First-principles data

| Compound | Space group | Theory | Calculated band gap [eV] | experiment |
|---|---|---|---|---|
| tetragonal Zn₁₅Co₁₆TiS₃₂ | P4̄ | HSE06 | 1.5 | - |
| tetragonal LiNiVO₄ | P4₁22 | r2SCAN+U | 2.7 | - |
| orthorhombic CaTiO₃ | Pnma | r2SCAN | 2.8 | band gap 3.2 eV (powder, 295 K, UV-vis absorption) |
| monoclinic Ba₂Bi₂O₅ | P2₁/c | HSE06 | 2.8 | - |
| tetragonal YPt₅In₂ | I4/mmm | r2SCAN | 0.0 | - |
| tetragonal NaIr₄GaAl₂Ge | P4/nmm | HSE06 | 0.0 | - |
| monoclinic Sn₂Ta₂O₇ | C2/c | HSE06 | 2.3 | - |
| α-Fe₂O₃ | R3̄c | r2SCAN+U | 2.4 | band gap 2.2 eV (α, pure) |
| orthorhombic KMg₂BiTe | Pnma | HSE06+D3 | 1.7 | - |
| orthorhombic CsZn₂AlTe₄ | C222₁ | DD-r2SCANH with spin-orbit coupling | 2.5 | - |
| tetragonal Sn₃GeS₈ | P4̄ | HSE06 | 3.0 | - |
| cubic Zn₂Ti₃Se₂S₆ | P4₃32 | HSE06 | 0.6 | - |